DFT results

PtCu (#123), (110) surface plane, 9.8 Å thick film by DFT-LDA (remark: doubtful) => N(E) within ~0.2 eV of E_F 0.969 states/eV per atom
ReLiSrBaO₆ (#216), Tc_Re, 1/4 substitution by r²SCAN+rVV10 (remark: doubtful: it includes the strain energy of another functional's geometry) => energy of substitution 1.1 eV
SnSi₃ (#146) by RPBE => computed largest gap near E_F 0.377 eV, computed HOMO-LUMO energy gap ΔE_HL 0.377 eV
PbSiAs₂ (#160), two-dimensional crystal, 3-layer-thick film by r²SCAN+D3(BJ) (remark: doubtful) => vacuum work function 3.6 eV
Al₂CuAg (#160), (112̄0) surface plane, 4.3 Å thick film by DFT (PBE) => specific surface energy 1.0 J/m^2
C (#227), (111) surface plane, H-terminated 8.2 Å slab by PW91 => surface energy referenced to the bulk and molecular H₂ -1.033 J/m^2
vaesite (NiS₂), (001) surface plane, 11.0 Å thick film by DFT (PBEsol) => mean nearest-neighbour (NN) spacing 2.154 angstrom, slab thickness between the outermost nuclei 9.625 angstrom, shortest interatomic distance 2.081 angstrom
C54 TiGe₂ (#70), (010) surface plane, 6.5 Å thick film by r2SCAN meta-GGA => vacuum work function 4.7 eV
Hf₃CN₂ (#12) by DFT (PBE) => N(E) within ~0.4 eV of E_F 0.249 states/eV per atom
Nb₂CN (#166), (112̄0) surface plane, 7.8 Å thick film by DFT (PBE) => N(E) within ~0.2 eV of E_F 0.376 states/eV per atom
Sn₂ZrSe₅S, two-dimensional crystal by DFT (PBEsol) => CBM effective mass 0.48 m0
In3P2Sb (Imm2), (010) surface, 19.3 Å film by PBEsol+D3(BJ) => specific surface energy 1.0 J/m^2
2H-MoTe₂, two-dimensional crystal, 2-layer-thick film by DFT-LDA => conduction band minimum below the vacuum level 4.1 eV; vs lab value: MoTe2 (P63/mmc): electron affinity = 4.14 eV (film, 5.6 nm, UPS valence edge combined with the Tauc gap)
IrRu (#164) by DFT (PBEsol) => N(E) within ~0.2 eV of E_F 0.846 states/eV per atom
NbFeCoSi (F-43m) by DFT (PBEsol) => Debye temperature derived from elastic moduli 456.2 K
TaW2N3 (P-6m2), (11-20) surface, 5.8 Å film by rev-vdW-DF2 => N(E) within ~0.2 eV of E_F 0.467 states/eV per atom
SnSi₃O₈ (#65), neutral Hᵢ, supercell size: 24 atoms by r2SCAN meta-GGA => computed largest gap near E_F 4.356 eV, computed HOMO-LUMO energy gap ΔE_HL 0.000 eV
Ta2NbCo8Al (C2/m) by RPBE => N(E) within ~0.4 eV of E_F 0.731 states/eV per atom
rock-salt LuBi (Fm-3m) by DFT (PBE) => V/N 30 Å³ per atom
ReCrCa₂O₆ (#225) by DFT (PBE) (remark: doubtful) => V/N 12 Å³ per atom
PtZrSi₂ (#31), Cu_Pt, 1/8 substitution by DFT (PBEsol) => energy of substitution 1.5 eV
YAl3N4 (C2/m) by MACE-MPA-0 (machine-learned potential) => V/N 11 Å³ per atom
TiHfN₂ (#123) by DFT-LDA => V/N 10 Å³ per atom
Zn₂CuNi (#47), (110) surface plane, 6.3 Å thick film by DFT (PBEsol) => vacuum work function 4.9 eV